Relaxed structures from a DFT study of Ir on In's site in InN (P63mc)

They can include metastable forms and reference structures, such as a clean host or a free molecule. Learned potentials proposed many of the starting structures, and made any amorphous part.

A periodic cell (In35IrN36, charge +2), relaxed in r2SCAN with forces of up to 0.11 eV/Å left:
72
Lattice="10.6423 0 0 5.3212 9.2165 0 0 0 11.4437" pbc="T T T"
In 3.575 2.088 0.011
In 7.077 2.089 0.01
In 8.832 5.132 0.008
In 12.467 5.122 0.009
In 7.085 8.156 0.008
In 10.649 8.197 0.009
In 14.215 8.152 0.011
N 10.645 2.047 1.924
N 3.556 2.053 2.159
N 7.091 2.056 2.157
N 5.325 5.121 2.161
N 8.864 5.124 2.155
N 12.428 5.12 2.156
N 7.099 8.184 2.156
N 10.647 8.192 2.168
N 14.195 8.184 2.158
In 1.802 1.008 2.817
In 8.841 1.008 2.823
In 10.644 4.126 2.821
In 5.324 1.02 2.866
In 3.557 4.099 2.868
In 7.092 4.101 2.869
In 5.325 7.163 2.868
In 8.877 7.171 2.865
In 12.415 7.168 2.865
N 1.772 1.032 4.979
N 5.33 1.03 5.031
N 8.887 1.032 4.983
N 3.556 4.098 5.032
N 7.109 4.099 5.033
N 10.651 4.088 4.982
N 5.332 7.175 5.032
N 8.876 7.171 5.032
N 12.429 7.169 5.031
In 3.55 2.05 5.705
In 7.11 2.05 5.707
In 10.652 2.05 5.692
In 5.332 5.124 5.71
In 8.884 5.12 5.708
In 12.422 5.119 5.707
In 7.104 8.203 5.707
In 10.653 8.196 5.71
In 14.201 8.2 5.706
N 3.538 2.038 7.893
N 7.107 2.038 7.896
N 10.643 2.043 7.859
N 5.324 5.116 7.878
N 8.883 5.111 7.898
N 12.408 5.111 7.895
N 7.098 8.203 7.896
N 10.646 8.189 7.88
N 14.192 8.198 7.893
In 1.76 1.032 8.543
In 8.884 1.027 8.538
In 10.646 4.073 8.541
In 5.323 1.015 8.555
In 3.555 4.096 8.557
In 7.093 4.096 8.558
In 5.324 7.158 8.557
In 8.877 7.169 8.557
In 12.413 7.168 8.556
N 5.326 1.027 10.739
N 3.559 4.1 10.727
N 7.101 4.102 10.727
N 5.33 7.17 10.727
N 8.882 7.176 10.734
N 12.421 7.169 10.739
N 1.616 1.127 10.812
N 9.028 1.113 10.808
N 10.651 3.911 10.808
Ir 10.636 2.048 11.395
In 5.33 5.124 11.44

A periodic cell (In35IrN36, charge +4), relaxed in r2SCAN with forces of up to 0.15 eV/Å left:
72
Lattice="10.6423 0 0 5.3212 9.2165 0 0 0 11.4437" pbc="T T T"
In 3.603 2.103 0.016
In 7.05 2.108 -0.001
In 12.489 5.142 0.014
In 8.802 5.155 0.003
In 10.657 8.201 0.002
N 10.64 2.044 1.858
N 7.087 2.057 2.142
N 8.857 5.127 2.136
N 7.099 8.185 2.131
N 14.193 8.183 2.136
N 3.547 2.055 2.155
N 5.316 5.121 2.15
N 12.419 5.112 2.152
N 10.649 8.195 2.158
In 1.827 0.98 2.833
In 8.782 0.974 2.849
In 10.627 4.163 2.836
In 5.311 1.012 2.866
In 3.555 4.103 2.874
In 7.081 4.109 2.867
In 5.326 7.159 2.86
In 8.882 7.176 2.858
In 12.404 7.165 2.864
N 1.767 1.028 4.974
N 5.326 1.031 5.024
N 8.874 1.027 4.981
N 3.545 4.097 5.033
N 7.097 4.099 5.027
N 10.639 4.088 4.979
N 5.328 7.173 5.019
N 8.874 7.174 5.016
N 12.425 7.168 5.022
In 10.645 2.05 5.674
In 3.546 2.054 5.7
In 7.099 2.06 5.707
In 5.321 5.125 5.702
In 8.868 5.125 5.697
In 12.414 5.12 5.701
In 7.098 8.192 5.695
In 10.652 8.197 5.703
In 14.2 8.187 5.704
N 10.629 2.034 7.844
N 3.53 2.033 7.893
N 7.1 2.041 7.901
N 5.314 5.11 7.869
N 8.87 5.114 7.886
N 12.398 5.105 7.892
N 7.094 8.191 7.884
N 10.646 8.19 7.867
N 14.187 8.19 7.895
In 1.748 1.017 8.484
In 5.315 1.009 8.546
In 8.871 1.017 8.487
In 3.546 4.093 8.541
In 7.082 4.101 8.541
In 10.629 4.069 8.481
In 5.321 7.15 8.539
In 8.879 7.171 8.534
In 12.402 7.163 8.545
N 5.325 1.026 10.728
N 3.552 4.098 10.712
N 7.102 4.108 10.71
N 5.338 7.172 10.709
N 8.894 7.181 10.713
N 12.421 7.17 10.728
N 1.575 1.194 10.8
N 10.683 3.846 10.785
N 9.06 1.142 10.862
Ir 10.637 2.051 11.401
In 5.329 5.127 11.434
In 7.095 8.118 11.441
In 14.218 8.124 11.44

A periodic cell (In35IrN36, charge +4, atomic moments summing to 1.6 μB), relaxed in r2SCAN with forces of up to 0.20 eV/Å left:
72
Lattice="10.6423 0 0 5.3212 9.2165 0 0 0 11.4437" pbc="T T T"
In 3.618 2.107 0.014
In 7.048 2.106 0.013
In 8.795 5.155 0.018
In 12.504 5.15 0.011
In 7.089 8.108 0.018
In 14.218 8.123 0.012
In 10.654 8.198 0.016
N 10.644 2.043 1.87
N 3.551 2.053 2.148
N 7.093 2.058 2.149
N 12.424 5.114 2.145
N 14.198 8.183 2.147
N 5.321 5.12 2.157
N 8.864 5.122 2.151
N 7.097 8.187 2.15
N 10.649 8.193 2.17
In 1.853 0.977 2.859
In 5.323 1.014 2.872
In 8.785 0.974 2.86
In 3.56 4.101 2.877
In 7.086 4.105 2.879
In 10.641 4.185 2.861
In 5.326 7.156 2.874
In 8.885 7.176 2.874
In 12.41 7.17 2.87
N 1.772 1.03 4.994
N 5.329 1.032 5.029
N 8.882 1.03 4.993
N 3.551 4.098 5.032
N 7.105 4.1 5.036
N 10.648 4.089 4.997
N 5.332 7.176 5.031
N 8.876 7.171 5.032
N 12.431 7.168 5.028
In 10.649 2.049 5.686
In 3.557 2.055 5.708
In 7.1 2.057 5.712
In 5.327 5.125 5.705
In 8.872 5.125 5.713
In 12.427 5.124 5.709
In 7.103 8.19 5.71
In 10.655 8.198 5.708
In 14.202 8.191 5.709
N 3.542 2.038 7.899
N 7.104 2.041 7.905
N 10.643 2.042 7.862
N 5.321 5.115 7.872
N 8.878 5.112 7.908
N 12.41 5.113 7.9
N 7.097 8.197 7.904
N 10.646 8.188 7.874
N 14.192 8.196 7.901
In 1.766 1.027 8.483
In 5.324 1.007 8.547
In 8.879 1.025 8.491
In 3.558 4.097 8.543
In 7.084 4.099 8.547
In 10.646 4.079 8.482
In 5.322 7.151 8.547
In 12.407 7.172 8.548
In 8.884 7.173 8.55
N 5.331 1.02 10.732
N 3.557 4.098 10.714
N 7.102 4.099 10.718
N 5.33 7.17 10.719
N 8.892 7.179 10.729
N 12.421 7.177 10.732
N 1.562 1.165 10.835
N 9.083 1.153 10.837
N 10.658 3.843 10.825
Ir 10.647 2.052 11.426
In 5.33 5.124 11.443

A periodic cell (In35IrN36, charge -2), relaxed in r2SCAN with forces of up to 0.37 eV/Å left:
72
Lattice="10.6423 0 0 5.3212 9.2165 0 0 0 11.4437" pbc="T T T"
In 7.039 8.178 0.031
In 14.251 8.18 0.031
Ir 10.663 1.517 0.183
N 10.633 2.008 2.085
N 8.851 5.112 2.145
N 12.42 5.109 2.147
N 3.524 2.022 2.151
N 7.11 2.022 2.153
N 5.318 5.088 2.159
N 7.102 8.142 2.195
N 14.18 8.142 2.193
N 10.641 8.184 2.158
In 5.317 1.008 2.848
In 3.534 4.08 2.847
In 7.099 4.077 2.849
In 10.633 4.089 2.765
In 1.778 0.959 2.863
In 8.854 0.96 2.865
In 5.318 7.128 2.872
In 8.882 7.14 2.856
In 12.399 7.14 2.858
N 1.771 1.021 5.019
N 5.321 1.023 5.021
N 8.871 1.017 5.025
N 3.545 4.091 5.014
N 7.095 4.087 5.018
N 10.642 4.091 4.954
N 5.321 7.159 5.039
N 8.872 7.166 5.024
N 12.415 7.168 5.027
In 7.098 2.046 5.714
In 3.549 2.051 5.711
In 10.643 2.067 5.691
In 5.323 5.108 5.717
In 8.88 5.111 5.701
In 12.406 5.113 5.701
In 7.099 8.186 5.723
In 10.644 8.19 5.721
In 14.19 8.187 5.73
N 10.647 2.084 7.849
N 7.102 2.046 7.892
N 3.55 2.051 7.886
N 5.322 5.117 7.881
N 8.861 5.132 7.86
N 12.423 5.133 7.861
N 7.091 8.22 7.896
N 10.644 8.192 7.89
N 14.196 8.222 7.907
In 5.321 1.02 8.575
In 1.753 1.062 8.553
In 8.9 1.065 8.56
In 3.538 4.105 8.57
In 7.102 4.103 8.571
In 10.64 4.123 8.627
In 5.323 7.165 8.571
In 8.861 7.172 8.59
In 12.421 7.17 8.59
N 3.54 4.107 10.737
N 7.101 4.103 10.737
N 10.639 4.173 10.729
N 5.321 7.118 10.727
N 1.715 1.025 10.762
N 5.325 1.044 10.753
N 8.959 1.037 10.784
N 8.839 7.213 10.755
N 12.45 7.212 10.758
In 3.54 2.083 11.431
In 7.113 2.081 11.436
In 5.323 5.099 11.432
In 8.901 5.13 11.408
In 12.379 5.125 11.408
In 10.644 8.187 11.428

A periodic cell (In35IrN36, charge +3, atomic moments summing to 0.8 μB), relaxed in r2SCAN:
72
Lattice="10.6423 0 0 5.3212 9.2165 0 0 0 11.4437" pbc="T T T"
In 3.596 2.1 0.026
In 7.064 2.105 0.013
In 5.335 5.128 0.003
In 8.823 5.148 0.011
In 12.486 5.135 0.024
In 7.096 8.138 0.01
In 14.222 8.134 0.011
In 10.66 8.202 0.018
N 10.652 2.049 1.898
N 8.868 5.128 2.15
N 7.106 8.185 2.148
N 3.557 2.056 2.167
N 7.097 2.06 2.157
N 5.326 5.122 2.164
N 12.43 5.117 2.165
N 10.656 8.197 2.175
N 14.203 8.186 2.153
In 1.825 0.991 2.84
In 10.64 4.152 2.841
In 5.326 1.02 2.878
In 8.81 0.988 2.851
In 3.563 4.102 2.884
In 7.094 4.108 2.877
In 5.333 7.162 2.872
In 8.887 7.176 2.872
In 12.418 7.169 2.875
N 1.775 1.031 4.989
N 5.335 1.034 5.039
N 8.888 1.031 4.993
N 3.558 4.098 5.043
N 7.112 4.1 5.038
N 10.652 4.089 4.992
N 5.337 7.175 5.033
N 8.882 7.173 5.033
N 12.434 7.17 5.036
In 3.555 2.052 5.712
In 7.109 2.057 5.716
In 10.654 2.051 5.693
In 5.334 5.125 5.712
In 8.882 5.125 5.713
In 12.426 5.121 5.712
In 7.108 8.197 5.71
In 10.659 8.198 5.713
In 14.207 8.193 5.713
N 3.536 2.036 7.904
N 7.106 2.04 7.91
N 10.638 2.038 7.864
N 5.322 5.113 7.88
N 8.88 5.114 7.904
N 12.405 5.107 7.903
N 7.1 8.197 7.9
N 10.651 8.191 7.881
N 14.194 8.195 7.904
In 1.757 1.025 8.52
In 8.879 1.022 8.517
In 10.64 4.072 8.518
In 5.321 1.012 8.558
In 3.555 4.095 8.557
In 7.09 4.101 8.556
In 5.327 7.153 8.554
In 8.886 7.173 8.552
In 12.411 7.165 8.557
N 5.331 1.028 10.743
N 3.561 4.102 10.729
N 7.109 4.109 10.726
N 5.34 7.173 10.725
N 8.895 7.182 10.731
N 12.425 7.171 10.741
N 1.597 1.171 10.817
N 10.678 3.869 10.806
N 9.053 1.132 10.853
Ir 10.637 2.047 11.414

A periodic cell (In69IrN70, charge +2), relaxed in r2SCAN:
140
Lattice="10.6423 6.1444 -5.7219 3.5474 12.2887 5.7219 12.4161 -3.0722 5.7219" pbc="T T T"
N 10.643 8.192 -3.805
N 8.875 5.119 -3.569
N 12.413 5.117 -3.569
In 7.09 4.094 -2.875
In 10.643 4.086 -2.863
In 8.848 7.159 -2.902
In 12.435 7.158 -2.907
N 7.096 4.098 -0.709
N 10.646 4.093 -0.699
N 14.2 4.098 -0.702
N 17.774 4.097 -0.706
N 8.882 7.177 -0.745
N 12.4 7.177 -0.749
N 15.962 7.167 -0.71
N 10.643 10.223 -0.748
N 14.192 10.242 -0.704
N 12.414 13.312 -0.71
N 1.604 1.119 -0.645
In 7.081 2.049 -0.023
In 10.636 2.044 -0.014
In 14.187 2.048 -0.016
In 3.556 2.079 0
In 5.33 5.126 -0.016
In 8.872 5.125 -0.024
In 12.419 5.127 -0.027
In 15.975 5.123 -0.016
In 19.5 5.154 0.004
In 7.099 8.195 -0.024
In 10.642 8.193 -0.005
In 14.184 8.192 -0.025
In 17.725 8.201 -0.016
In 8.875 11.266 -0.026
In 12.413 11.261 -0.024
In 15.969 11.268 -0.014
In 14.19 14.323 -0.015
N 7.089 2.049 2.147
N 1.777 5.116 2.15
N 8.87 5.123 2.145
N 12.415 5.127 2.143
N 7.097 8.193 2.146
N 14.183 8.188 2.144
N 8.873 11.262 2.144
N 12.409 11.263 2.144
N 5.324 -1.025 2.157
N 10.647 2.044 2.171
N 14.18 2.042 2.17
N 17.738 2.049 2.154
N 3.546 2.054 2.151
N 5.319 5.12 2.15
N 15.963 5.117 2.154
N 19.511 5.128 2.155
N 10.64 8.192 2.155
N 17.733 8.189 2.153
N 21.278 8.192 2.153
N 15.961 11.265 2.158
N 19.512 11.263 2.151
N 10.639 14.34 2.155
N 14.184 14.338 2.154
N 17.736 14.34 2.151
In 5.325 1.021 2.846
In 8.859 1.03 2.835
In 12.414 1.006 2.805
In 15.967 1.027 2.836
In 7.096 4.099 2.839
In 10.644 4.103 2.833
In 14.183 4.101 2.834
In 17.73 4.094 2.847
In 5.323 7.169 2.839
In 8.867 7.168 2.847
In 12.415 7.171 2.849
In 15.957 7.169 2.843
In 23.056 7.191 2.817
In 7.1 10.241 2.833
In 10.642 10.24 2.849
In 14.184 10.238 2.833
In 17.737 10.24 2.84
In 21.283 10.251 2.85
In 8.868 13.307 2.834
In 12.413 13.308 2.844
In 15.962 13.316 2.84
In 19.506 13.311 2.845
In 17.746 16.38 2.849
In 3.556 4.102 2.858
In 19.499 7.177 2.86
N 8.867 1.025 5.006
N 15.963 1.024 5.006
N 7.098 4.096 5.009
N 10.658 4.07 5.008
N 14.169 4.065 5.008
N 17.739 4.096 5.013
N 5.322 7.171 5.009
N 8.867 7.167 5.016
N 12.414 7.162 5.021
N 15.956 7.158 5.019
N 19.51 7.173 5.022
N 3.548 10.238 5.006
N 10.637 10.241 5.021
N 14.182 10.236 5.01
N 17.741 10.235 5.015
N 21.292 10.25 5.019
N 7.079 10.267 5.008
N 8.831 13.311 5.009
N 12.405 13.311 5.02
N 15.961 13.319 5.015
N 19.514 13.314 5.022
N 23.078 13.343 5.015
N 10.806 -1.954 5.075
N 12.415 0.835 5.072
Ir 12.411 -1.022 5.661
In 10.606 2.047 5.722
In 14.221 2.043 5.721
In 8.87 5.116 5.703
In 12.413 5.12 5.711
In 15.957 5.108 5.699
In 7.091 8.197 5.702
In 10.638 8.191 5.71
In 14.186 8.192 5.704
In 17.73 8.189 5.707
In 5.301 11.234 5.722
In 8.866 11.263 5.71
In 12.413 11.262 5.705
In 15.961 11.263 5.666
In 19.509 11.263 5.706
In 23.066 11.274 5.706
In 21.286 14.338 5.708
In 24.856 14.31 5.724
N 15.961 11.265 7.845
N 12.416 5.123 7.88
N 15.96 5.115 7.869
N 10.639 8.191 7.881
N 14.19 8.202 7.892
N 17.732 8.2 7.893
N 12.425 11.262 7.893
N 19.499 11.26 7.893
In 14.204 10.249 8.527
In 17.718 10.248 8.528
In 14.188 4.101 8.569
In 12.411 7.172 8.564
In 15.961 7.157 8.557
In 10.643 10.236 8.563

A periodic cell (In69IrN70, charge +3, atomic moments summing to 0.8 μB), relaxed in r2SCAN:
140
Lattice="10.6423 6.1444 -5.7219 3.5474 12.2887 5.7219 12.4161 -3.0722 5.7219" pbc="T T T"
N 10.643 8.193 -3.838
N 8.876 5.123 -3.58
N 12.414 5.119 -3.581
In 7.084 4.091 -2.878
In 10.645 4.084 -2.864
In 8.817 7.14 -2.883
In 12.451 7.141 -2.893
N 7.097 4.1 -0.715
N 10.645 4.096 -0.705
N 14.197 4.098 -0.705
N 17.77 4.097 -0.708
N 8.885 7.178 -0.744
N 12.399 7.178 -0.748
N 15.961 7.168 -0.711
N 10.642 10.223 -0.747
N 14.193 10.243 -0.701
N 12.414 13.312 -0.71
N 1.582 1.16 -0.64
In 10.633 2.046 -0.021
In 14.186 2.049 -0.019
In 3.576 2.091 0.01
In 7.082 2.052 -0.025
In 5.335 5.13 -0.016
In 8.873 5.122 -0.021
In 12.418 5.125 -0.023
In 15.969 5.125 -0.018
In 19.476 5.17 0
In 7.096 8.197 -0.021
In 10.644 8.196 -0.001
In 14.185 8.195 -0.021
In 17.719 8.207 -0.016
In 8.873 11.267 -0.023
In 12.415 11.262 -0.02
In 15.969 11.269 -0.01
In 14.192 14.316 -0.016
N 7.084 2.052 2.143
N 5.316 5.119 2.147
N 8.868 5.123 2.144
N 12.415 5.129 2.143
N 19.514 5.129 2.147
N 7.097 8.191 2.145
N 14.182 8.188 2.146
N 21.278 8.193 2.142
N 8.874 11.263 2.144
N 12.408 11.264 2.146
N 19.511 11.262 2.149
N 17.734 14.341 2.149
N 5.322 -1.022 2.157
N 10.644 2.046 2.168
N 14.176 2.041 2.172
N 17.737 2.049 2.151
N 3.54 2.055 2.154
N 1.774 5.112 2.152
N 15.962 5.117 2.152
N 10.64 8.193 2.155
N 17.733 8.188 2.152
N 15.96 11.265 2.161
N 10.639 14.341 2.152
N 14.184 14.341 2.151
In 5.327 1.021 2.848
In 8.854 1.035 2.827
In 12.407 1.006 2.779
In 15.965 1.027 2.832
In 7.093 4.101 2.839
In 10.644 4.107 2.829
In 14.181 4.103 2.833
In 17.724 4.092 2.845
In 5.323 7.167 2.839
In 8.867 7.169 2.847
In 15.955 7.169 2.842
In 23.05 7.214 2.828
In 7.104 10.238 2.828
In 10.643 10.24 2.85
In 14.182 10.238 2.835
In 17.736 10.239 2.84
In 21.281 10.257 2.849
In 8.868 13.306 2.833
In 12.413 13.308 2.842
In 15.961 13.316 2.84
In 19.504 13.31 2.844
In 17.75 16.377 2.847
In 3.557 4.104 2.866
In 12.414 7.172 2.85
In 19.497 7.181 2.861
N 8.869 1.032 4.998
N 15.96 1.025 5.002
N 7.098 4.098 5.007
N 10.661 4.072 5.002
N 14.168 4.064 5.007
N 17.74 4.096 5.008
N 5.324 7.171 5.008
N 8.868 7.168 5.014
N 12.413 7.162 5.022
N 15.955 7.156 5.019
N 19.512 7.172 5.02
N 3.553 10.238 4.998
N 10.636 10.241 5.022
N 14.179 10.234 5.014
N 17.741 10.233 5.017
N 21.291 10.249 5.017
N 7.083 10.269 5.003
N 8.83 13.312 5.008
N 12.402 13.312 5.019
N 15.959 13.319 5.017
N 19.513 13.314 5.023
N 23.075 13.342 5.012
N 10.824 -1.937 5.107
N 12.433 0.791 5.067
Ir 12.406 -1.029 5.675
In 10.589 2.064 5.721
In 14.236 2.055 5.73
In 8.868 5.119 5.702
In 12.414 5.122 5.711
In 15.958 5.108 5.697
In 7.093 8.193 5.701
In 10.638 8.191 5.71
In 14.185 8.189 5.7
In 17.729 8.186 5.701
In 5.307 11.21 5.718
In 8.869 11.265 5.71
In 12.41 11.263 5.701
In 15.959 11.262 5.656
In 19.509 11.263 5.703
In 23.064 11.27 5.705
In 21.283 14.338 5.705
In 24.855 14.285 5.716
N 15.957 11.261 7.845
N 12.416 5.121 7.879
N 15.96 5.109 7.866
N 10.636 8.191 7.881
N 14.189 8.198 7.895
N 17.733 8.194 7.891
N 12.422 11.264 7.898
N 19.495 11.259 7.896
In 15.963 7.15 8.548
In 14.197 10.244 8.493
In 17.716 10.24 8.501
In 14.187 4.103 8.57
In 12.406 7.169 8.56
In 10.638 10.234 8.561

A periodic cell (In35IrN36, charge +4, net moment 2 μB), relaxed in HSE06:
72
Lattice="10.6423 0 0 5.3212 9.2165 0 0 0 11.4437" pbc="T T T"
In 3.615 2.108 0.02
In 7.051 2.106 0.017
In 12.504 5.148 0.018
In 8.798 5.151 0.019
In 7.087 8.113 0.019
In 14.218 8.122 0.018
In 10.651 8.197 0.017
N 10.644 2.044 1.826
N 3.551 2.053 2.149
N 7.097 2.056 2.15
N 8.864 5.118 2.148
N 12.424 5.114 2.148
N 7.094 8.186 2.148
N 14.2 8.185 2.149
N 5.323 5.119 2.155
N 10.647 8.192 2.17
In 1.858 0.973 2.855
In 5.324 1.012 2.876
In 8.783 0.972 2.861
In 3.561 4.101 2.884
In 7.086 4.104 2.886
In 10.642 4.191 2.858
In 5.325 7.154 2.883
In 8.883 7.174 2.876
In 12.409 7.172 2.875
N 1.776 1.028 4.987
N 5.33 1.03 5.03
N 8.879 1.028 4.99
N 3.553 4.098 5.035
N 7.105 4.099 5.037
N 10.649 4.095 4.991
N 5.33 7.174 5.035
N 8.876 7.171 5.03
N 12.428 7.17 5.03
In 3.56 2.056 5.709
In 7.097 2.058 5.713
In 10.649 2.05 5.66
In 5.328 5.124 5.714
In 8.869 5.127 5.712
In 12.431 5.126 5.711
In 7.102 8.188 5.709
In 10.652 8.197 5.715
In 14.2 8.187 5.711
N 10.644 2.044 7.84
N 3.541 2.04 7.902
N 7.106 2.041 7.906
N 5.324 5.117 7.882
N 8.88 5.113 7.907
N 12.409 5.113 7.904
N 7.099 8.199 7.903
N 10.646 8.19 7.883
N 14.193 8.199 7.904
In 1.762 1.029 8.462
In 8.884 1.029 8.471
In 3.558 4.098 8.545
In 7.089 4.099 8.548
In 10.646 4.077 8.463
In 5.324 7.157 8.548
In 5.324 1.011 8.551
In 8.883 7.172 8.552
In 12.409 7.173 8.551
N 5.331 1.024 10.74
N 3.553 4.096 10.722
N 7.106 4.098 10.724
N 5.331 7.173 10.725
N 8.884 7.175 10.736
N 12.422 7.173 10.739
N 1.532 1.185 10.836
N 9.109 1.165 10.838
N 10.661 3.804 10.83
Ir 10.644 2.048 11.419
In 5.329 5.123 11.44

A periodic cell (In35IrN36, charge +3, net moment 1 μB), relaxed in HSE06:
72
Lattice="10.6423 0 0 5.3212 9.2165 0 0 0 11.4437" pbc="T T T"
In 3.589 2.1 0.027
In 7.071 2.103 0.017
In 5.335 5.127 0.003
In 8.826 5.142 0.015
In 12.483 5.13 0.026
In 7.093 8.141 0.014
In 14.224 8.14 0.016
In 10.659 8.202 0.019
N 10.655 2.051 1.866
N 8.869 5.124 2.15
N 7.103 8.185 2.15
N 3.556 2.055 2.167
N 7.099 2.059 2.158
N 5.327 5.121 2.164
N 12.43 5.117 2.164
N 10.654 8.195 2.175
N 14.204 8.186 2.156
In 1.824 0.992 2.832
In 8.812 0.988 2.846
In 10.642 4.15 2.833
In 5.326 1.019 2.878
In 3.562 4.101 2.888
In 7.094 4.106 2.883
In 5.332 7.16 2.88
In 8.886 7.174 2.873
In 12.416 7.169 2.877
N 1.777 1.03 4.981
N 5.333 1.032 5.038
N 8.884 1.03 4.988
N 3.556 4.098 5.044
N 7.11 4.101 5.04
N 10.651 4.093 4.983
N 5.336 7.175 5.037
N 8.881 7.173 5.033
N 12.431 7.171 5.037
In 3.555 2.052 5.712
In 7.105 2.057 5.716
In 10.654 2.052 5.67
In 5.332 5.124 5.72
In 8.881 5.126 5.713
In 12.426 5.122 5.713
In 7.107 8.196 5.712
In 10.656 8.198 5.721
In 14.204 8.192 5.714
N 10.639 2.039 7.844
N 3.536 2.037 7.904
N 7.108 2.041 7.91
N 5.323 5.115 7.888
N 8.883 5.113 7.904
N 12.406 5.108 7.904
N 7.101 8.199 7.902
N 10.65 8.191 7.89
N 14.195 8.197 7.907
In 1.755 1.029 8.506
In 8.885 1.026 8.502
In 10.643 4.068 8.506
In 5.322 1.015 8.562
In 3.553 4.095 8.56
In 7.094 4.1 8.559
In 5.329 7.157 8.558
In 8.883 7.171 8.556
In 12.412 7.165 8.562
N 5.33 1.033 10.75
N 3.56 4.101 10.736
N 7.112 4.107 10.733
N 5.34 7.175 10.733
N 8.89 7.179 10.74
N 12.429 7.169 10.749
N 1.578 1.185 10.813
N 10.682 3.843 10.802
N 9.075 1.145 10.855
Ir 10.641 2.047 11.409

A periodic cell (In35IrN36, charge +2), relaxed in HSE06:
72
Lattice="10.6423 0 0 5.3212 9.2165 0 0 0 11.4437" pbc="T T T"
In 3.567 2.086 0.011
In 7.085 2.085 0.011
In 8.841 5.124 0.009
In 12.46 5.117 0.009
In 7.084 8.165 0.009
In 10.649 8.196 0.01
In 14.216 8.162 0.01
N 10.646 2.045 1.908
N 3.555 2.053 2.157
N 7.093 2.055 2.157
N 5.325 5.12 2.162
N 8.865 5.121 2.155
N 12.427 5.118 2.155
N 7.098 8.184 2.155
N 10.647 8.191 2.169
N 14.197 8.184 2.157
In 1.799 1.01 2.812
In 8.846 1.009 2.817
In 10.644 4.121 2.814
In 5.324 1.02 2.867
In 3.556 4.098 2.873
In 7.092 4.1 2.873
In 5.325 7.162 2.872
In 8.876 7.17 2.867
In 12.416 7.167 2.866
N 1.774 1.031 4.974
N 5.33 1.029 5.032
N 8.884 1.031 4.977
N 3.555 4.098 5.034
N 7.107 4.1 5.036
N 10.65 4.091 4.976
N 5.332 7.174 5.034
N 8.876 7.171 5.032
N 12.427 7.17 5.031
In 3.55 2.05 5.705
In 7.108 2.051 5.708
In 10.651 2.051 5.675
In 5.33 5.124 5.716
In 8.882 5.122 5.709
In 12.421 5.12 5.706
In 7.104 8.202 5.707
In 10.652 8.197 5.715
In 14.2 8.199 5.705
N 10.643 2.043 7.844
N 3.537 2.039 7.893
N 7.108 2.039 7.897
N 5.324 5.117 7.885
N 8.884 5.112 7.899
N 12.406 5.111 7.895
N 7.099 8.204 7.897
N 10.646 8.19 7.887
N 14.192 8.201 7.893
In 1.757 1.034 8.536
In 8.888 1.03 8.532
In 10.646 4.07 8.535
In 5.322 1.018 8.559
In 3.552 4.095 8.559
In 7.095 4.095 8.561
In 5.324 7.163 8.56
In 8.876 7.169 8.561
In 12.415 7.167 8.559
N 5.326 1.03 10.745
N 3.558 4.1 10.733
N 7.104 4.1 10.735
N 5.33 7.172 10.734
N 8.878 7.173 10.742
N 12.425 7.167 10.744
N 1.604 1.136 10.809
N 9.045 1.125 10.808
N 10.653 3.892 10.805
Ir 10.64 2.047 11.392
In 5.33 5.124 11.441

A periodic cell (In35IrN36, charge +1, net moment 1 μB), relaxed in HSE06:
72
Lattice="10.6423 0 0 5.3212 9.2165 0 0 0 11.4437" pbc="T T T"
In 3.569 2.074 0.009
In 7.098 2.083 0.011
In 5.329 5.115 0.001
In 8.843 5.13 0.015
In 12.457 5.125 0.018
In 7.091 8.157 0.005
In 10.652 8.194 0.012
In 14.226 8.164 0.011
N 10.643 2.068 1.926
N 3.555 2.055 2.16
N 7.096 2.058 2.16
N 5.324 5.118 2.166
N 8.861 5.13 2.163
N 12.429 5.128 2.166
N 7.096 8.188 2.157
N 10.649 8.197 2.174
N 14.2 8.191 2.161
In 1.795 1.015 2.813
In 8.853 1.018 2.82
In 10.643 4.133 2.823
In 5.327 1.025 2.867
In 3.554 4.101 2.874
In 7.094 4.102 2.873
In 5.326 7.161 2.868
In 8.876 7.176 2.868
In 12.42 7.175 2.87
N 1.773 1.033 4.977
N 5.332 1.033 5.034
N 8.891 1.034 4.984
N 3.555 4.099 5.038
N 7.108 4.1 5.038
N 10.652 4.093 4.986
N 5.332 7.173 5.031
N 8.88 7.173 5.033
N 12.43 7.172 5.036
In 3.552 2.05 5.709
In 7.114 2.052 5.713
In 10.655 2.056 5.693
In 5.332 5.124 5.717
In 8.884 5.123 5.713
In 12.422 5.122 5.715
In 7.104 8.2 5.705
In 10.655 8.199 5.716
In 14.205 8.202 5.71
N 3.543 2.037 7.896
N 7.117 2.038 7.901
N 10.654 2.047 7.861
N 5.326 5.114 7.886
N 8.887 5.113 7.9
N 12.408 5.113 7.903
N 7.101 8.196 7.888
N 10.651 8.192 7.885
N 14.198 8.201 7.896
In 1.768 1.02 8.547
In 8.897 1.028 8.549
In 5.329 1.017 8.564
In 3.554 4.094 8.566
In 7.099 4.097 8.567
In 10.646 4.075 8.56
In 5.329 7.159 8.565
In 8.88 7.17 8.565
In 12.418 7.17 8.566
N 5.336 1.029 10.747
N 3.55 4.094 10.739
N 7.107 4.099 10.737
N 5.332 7.161 10.736
N 8.885 7.174 10.74
N 12.43 7.174 10.748
N 1.618 1.102 10.802
N 9.056 1.117 10.813
N 10.645 3.911 10.829
Ir 10.66 2.051 11.399
